{"formula": "Zn₃PbSn₂P₆", "sg": "P4̄m2, No. 115", "xc": "SevenNet-l3i5 (machine-learned potential)", "lowest optical phonon at the zone centre (negative if imaginary) [cm⁻¹]": 44.44}
{"formula": "CuNiMn₄O₈", "sg": "F4̄3m, No. 216", "xc": "PBEsol", "energy of formation [eV/atom]": -1.5}
{"formula": "SrCuN", "sg": "P63/mmc", "xc": "PBE", "energy of formation [eV/atom]": -0.1}
{"formula": "β-InSe", "sg": "P6₃/mmc, No. 194", "xc": "MACE-MPA-0+D3(BJ) (machine-learned potential)", "volume [Å³/atom]": 30}
{"formula": "tetragonal LaVO4", "sg": "I41/amd", "case": "+1% biaxial strain in the (100) plane", "xc": "LDA", "remark": "doubtful", "hole mass (harmonic mean over directions) [m_e]": 1.438}
{"formula": "ordered Hf₀.₇₅Zr₀.₂₅N", "sg": "C2/m, No. 12", "case": "+1.5% uniaxial strain along [010]", "xc": "PBEsol", "density of states within about 0.2 eV of the Fermi level [states/eV per atom]": 0.309, "energy relative to the unstrained cell [meV/atom]": 2.921, "uniaxial stress, positive in tension [GPa]": 5.407}
{"formula": "antifluorite Mg₂Ge", "sg": "Fm3̄m, No. 225", "case": "on the lattice of Mg2Si", "xc": "r²SCAN", "remark": "doubtful", "elastic constant C11 [GPa]": 129.6, "elastic constant C12 [GPa]": 25.20, "Poisson's ratio (Hill average)": 0.168, "longitudinal speed of sound in a polycrystal [km/s]": 6.365, "measured": "unstrained Mg2Ge (Fm-3m): C11 117.9 GPa (sound velocities), C12 23 GPa (sound velocities)"}
{"formula": "Ca3VRhO6", "sg": "R-3c", "xc": "r²SCAN", "net moment [μB/atom]": 0.0}
{"formula": "HfCo₃P₂", "sg": "P6/mmm, No. 191", "xc": "MACE-MPA-0 (machine-learned potential)", "energy of formation [eV/atom]": -0.7}
{"formula": "NiBr₂", "case": "two-dimensional structure", "xc": "PBE", "mean distance to the nearest neighbour [Å]": 2.552, "height between the outermost atoms [Å]": 2.813, "lattice constant a [Å]": 3.689, "mean distance from the Br site to its 3 nearest neighbours [Å]": 2.552}
{"formula": "GaSe", "case": "two-dimensional structure, +1.5% biaxial strain in its plane", "xc": "vdW-DF2", "remark": "without LO-TO splitting", "top optical phonon [cm-1]": 273}
{"formula": "WC-type TaC", "sg": "P-6m2", "xc": "PBE", "energy of formation [eV/atom]": -0.2, "measured": "TaC (Fm-3m): formation enthalpy -143.09 kJ/mol (298 K)"}
{"formula": "SiO2", "sg": "P6222", "case": "+2% biaxial strain in the (0001) plane", "xc": "PBE", "mean electron mass [m_e]": 0.52, "measured": "SiO2 (amorphous): electron mass 0.5 m_e (film, tunnelling effective mass, thermally grown thin oxide, Fowler-Nordheim tunnelling)"}
{"formula": "ordered GaP₀.₂₅As₀.₇₅", "sg": "I4̄2m, No. 121", "case": "-3% biaxial strain in the (001) plane", "xc": "GFN1-xTB (tight binding)", "energy relative to the unstrained cell [meV/atom]": 12.84, "mean in-plane stress, positive in tension [GPa]": -3.029}
{"formula": "Mg3Cd3As4", "sg": "P-42m", "xc": "PBEsol", "density [g/cm³]": 4.850, "mean distance to the nearest neighbour [Å]": 2.685, "lattice constant a [Å]": 6.275, "lattice constant c [Å]": 6.172, "mean distance from the As site to its 6 nearest neighbours [Å]": 2.703}
{"formula": "Al₃PAsSb", "sg": "P3m1, No. 156", "xc": "PBE", "remark": "doubtful", "mean electron mass [m_e]": 0.14}
{"formula": "KRbAu₂O₄", "sg": "Amm2, No. 38", "case": "-2% biaxial strain in the (001) plane", "xc": "PET-MAD-S 1.6+D3(BJ) (machine-learned potential)", "volume [Å³/atom]": 19}
{"formula": "brookite TiO₂", "case": "+3% biaxial strain in the (100) plane, other dimensions held", "xc": "SevenNet-0 (machine-learned potential)", "remark": "without LO-TO splitting", "top optical phonon [cm-1]": 768, "measured": "unstrained TiO2 (rutile, P42/mnm): highest zone-centre phonon 826 cm⁻¹ (Raman-active B2g mode)"}
{"formula": "CaGa₂", "sg": "P6/mmm, No. 191", "case": "started as P-3m1", "xc": "LDA", "energy of formation [eV/atom]": -0.6, "measured": "CaGa2 (P63/mmc): formation enthalpy -116 kJ/mol (give or take 0.05, at 298 K, by liquid-gallium solution calorimetry)"}
{"formula": "TiBiFe₂O₆", "sg": "R3, No. 146", "case": "-1% biaxial strain in the (11-20) plane", "xc": "CHGNet 0.3.0 (machine-learned potential)", "energy relative to the unstrained cell [meV/atom]": 1.172, "mean in-plane stress, positive in tension [GPa]": -1.610}
{"formula": "Al4SeS3", "sg": "P3m1", "xc": "PBE+D3(BJ)", "volume [Å³/atom]": 22}
{"formula": "cubic SrRuO₃", "sg": "Pm3̄m, No. 221", "case": "at 12 GPa", "xc": "HSE06", "remark": "not the ground state", "largest spin moment on one atom [μB]": 1.375, "measured": "SrRuO3 (Pnma): ordered moment 1.4 μB (for Ru, at a low temperature, by neutron diffraction, on a powder)"}
{"formula": "InGa₃Se₃S", "sg": "P3m1, No. 156", "case": "+0.8% biaxial strain in the (0001) plane", "xc": "PBE+D3(BJ)", "energy relative to the unstrained cell [meV/atom]": 0.880, "mean in-plane stress, positive in tension [GPa]": 0.804}
{"formula": "InGaPAs", "sg": "R3m", "case": "-0.5% biaxial strain in the (0001) plane", "xc": "r2SCAN+D3(BJ)", "energy relative to the unstrained cell [meV/atom]": 0.662, "mean in-plane stress, positive in tension [GPa]": -0.765}